Computed values

At the DFT-HSE06 level, beryllium carbonate in P4$_1$22 shows a calculated band gap of 8.10 eV. At the r2SCANh level, Ba2ZnAs2 in Ibam shows a calculated band gap of 1.37 eV. At the DFT-HSE06 level, CuSe$_2$Cl in P2$_1$/c shows a calculated band gap of 1.57 eV. When it is measured, the band gap is 1.45 eV. At the DFT-r2SCAN level, NbAuZn in P-6m2 shows a calculated band gap of 0.00 eV.